When calcium-ferrite-type CaCo2O4 is calculated with r2SCAN+U, the mean atomic volume is 9.3 A^3/atom. When O4Sn2Th [I4/mmm] is calculated with r2SCAN+rVV10, the mean atomic volume is 16.4 A^3/atom. When TbCoGe2 [Cmcm] is calculated with r2SCAN meta-GGA, the mean atomic volume is 17.5 A^3/atom. When Fe4ScZr [F-43m] is calculated with r2SCAN meta-GGA, the mean atomic volume is 14.7 A^3/atom. We ran r2SCAN+rVV10 on Cs2HfSe3 [C2/m] and found that its mean atomic volume is 40.1 A^3/atom. When Cd2GeN4Sn [I-42m] is calculated with r2SCAN meta-GGA, the mean atomic volume is 14.2 A^3/atom. When F8Ga3Rb [P4/nmm] is calculated with r2SCAN+rVV10, the mean atomic volume is 14.0 A^3/atom. We ran r2SCANh on Hg3Mg8TcTe12 [P1] and found that its mean atomic volume is 34.0 A^3/atom. When TiGeSb [P4/nmm] is calculated with r2SCAN meta-GGA, the mean atomic volume is 18.8 A^3/atom. Experiment gives it a volume of 18.76 Å³/atom (295 K, diffraction). We ran r2SCAN meta-GGA on CNTi2 [Pmma] and found that its mean atomic volume is 9.8 A^3/atom. When CaIrLaSn [Pnma] is calculated with r2SCAN meta-GGA, the mean atomic volume is 28.3 A^3/atom. We ran r2SCAN meta-GGA on HgIn15O24 [P1] and found that its mean atomic volume is 13.2 A^3/atom.